revPBE run on Be₃VO₄ (Pm-3m, no. 221) finished: volume = 8 Å³ per atom
PBE+U run on Mg₁₆EuAl₁₂ (I-43m, no. 217) finished: volume = 20 Å³ per atom
rev-vdW-DF2 run on HgB₂CSn (Pmn2₁, no. 31) finished: volume = 16 Å³ per atom
PBEsol run on ordered In₀.₅GaAl₀.₅O₃ (Cm, no. 8), biaxially strained by -1.5% in the (010) plane finished: volume = 11 Å³ per atom
r2SCAN run on SrMgTi₂O₆ (I4mm, no. 107) finished: volume = 13 Å³ per atom
MACE-MPA-0 (machine-learned potential) run on TiWCo₄ (F-43m, no. 216), uniaxial strain ∥ [110]: -1% finished: volume = 12 Å³ per atom
PBEsol run on NbWTi₂O₈ (P2/m, no. 10), biaxially strained by +1% in the (010) plane finished: volume = 11 Å³ per atom
r2SCAN run on anti-PbCl2-type Cs₂Se, starting from the orthorhombic Pnma phase finished: volume = 45 Å³ per atom
PBEsol run on TaVSe₅ (I4mm, no. 107), at 1 GPa finished: volume = 35 Å³ per atom
PBE run on Hf₂ZrSiO₈ (P2, no. 3) finished: volume = 13 Å³ per atom
PBE run on Y₂InN₃ (I4/mmm, no. 139) finished: volume = 14 Å³ per atom
LDA run on ordered Mg₀.₅Zn₀.₅Te (P3m1, no. 156), biaxially strained by -1% in the (0001) plane finished: volume = 30 Å³ per atom
PBEsol run on Y₂NClI₂ (P-4m2, no. 115) finished: volume = 25 Å³ per atom
PET-OMat-S (machine-learned potential) run on Li₂InSb (P4/mmm, no. 123), biaxially strained by +1.6% in the (001) plane finished: volume = 21 Å³ per atom
SevenNet-l3i5 (machine-learned potential) run on Heusler LuAu₂In, biaxially strained by -1.5% in the (001) plane finished: volume = 21 Å³ per atom; vs lab value: unstrained LuAu2In (Fm-3m): volume = 19.84 Å³/atom (diffraction)
PBE run on Ca₂TiSnO₆ (Amm2, no. 38) finished: volume = 14 Å³ per atom
PBEsol run on SrAl₂ZrO₆ (P4/mmm, no. 123), at 6 GPa finished: volume = 10 Å³ per atom
SevenNet-l3i5 (machine-learned potential) run on Cr₂CoGa (Fm-3m, no. 225), at 1.5 GPa finished: volume = 12 Å³ per atom
PBE run on α-Ta finished: volume = 18 Å³ per atom; vs lab value: volume = 18.06 Å³/atom (diffraction)
PBE+U run on YCoF6 (P42/mcm) finished: volume = 12 Å³ per atom
PBE run on WMoGe2Si2 (Cm), -2% biaxial strain in the (010) plane finished: volume = 14 Å³ per atom
PET-OMAD-S (machine-learned potential) run on ordered KTa₀.₅Nb₀.₅O₃ (R3m, no. 160), biaxially strained by +1.5% in the (0001) plane finished: volume = 13 Å³ per atom
PBE run on NaHgSb (P63/mmc) finished: volume = 31 Å³ per atom
PBEsol run on ordered Ta₀.₅Nb₀.₅As₀.₅P₀.₅ (Imm2, no. 44), biaxially strained by +3% in the (010) plane finished: volume = 17 Å³ per atom
PBE run on CrB-type NiB finished: volume = 8 Å³ per atom; vs lab value: volume = 8.02 Å³/atom (diffraction)
PBEsol run on Cu finished: volume = 11 Å³ per atom; vs lab value: volume = 11.81 Å³/atom (diffraction)
PET-OMAD-S (machine-learned potential) run on wurtzite MgO (P6₃mc, no. 186), biaxially strained by +2% in the (10-10) plane finished: volume = 12 Å³ per atom; vs lab value: unstrained MgO (Fm-3m): volume = 9.34 Å³/atom (296 K, diffraction)
PBEsol run on ordered In₀.₅Al₀.₅P₀.₅As₀.₅ (Pmm2, no. 25), uniaxial strain ∥ [100]: +2% finished: volume = 24 Å³ per atom
PET-MAD-S 1.6+D3(BJ) (machine-learned potential) run on ordered MgS₀.₅Se₀.₅ (P-4m2, no. 115) finished: volume = 24 Å³ per atom
PBE run on PdAuAgIn (R-3m, no. 166) finished: volume = 18 Å³ per atom
GFN1-xTB (tight binding) run on HfTi3O8 (P2/m), -0.5% biaxial strain in the (001) plane finished: volume = 10 Å³ per atom
PBEsol run on ordered Mg₀.₅Zn₀.₅O (R-3m, no. 166), uniaxial strain ∥ [0001]: -2.25% finished: volume = 9 Å³ per atom